Formula  Symmetry  Theory  me* [mₑ]  measured
Na2LiTlCl6  R3  r2SCAN+rVV10  1.70  -
C3H3MnNaO6  P213  r2SCAN+U+rVV10  23.00  -
ordered Cs₀.₆Li₀.₄Br  No. 44  r2SCAN+rVV10  0.34  -
CsC3N3Se3  C2/c  r2SCAN+rVV10  0.67  -
BaSnO₃  No. 62  r2SCAN  0.45  BaSnO3 (cubic perovskite, Pm-3m): electron mass 0.19 m_e (doped, film, 300 K, FTIR free carrier absorption with Hall carrier concentration)
CsRb2KV2O7  C2/m  r2SCAN  4.80  -
natrochalcite-type NaNi₂Mo₂O₁₀H₃  -  r2SCAN+U  5.80  -
MnIn₂F₆  No. 2  r2SCAN+U  0.93  -
CdFe2Br8  C2/m  r2SCAN+U+rVV10  22.00  -
Ca₂PbSnTe₄  No. 123  r2SCAN+rVV10  0.17  -
Ba3NBr3  C2/m  r2SCAN+rVV10  0.41  -
PbGeS₃  No. 14  r2SCAN+rVV10  0.87  -
C₃H₈BrNPd  No. 14  r2SCAN+rVV10  1.30  -
Rb₃HoEr₂O₆  No. 12  r2SCAN  0.57  -
LaMnInSe₃  No. 62  r2SCAN+rVV10  2.40  -
Ca₂PF  No. 59  r2SCAN  0.39  -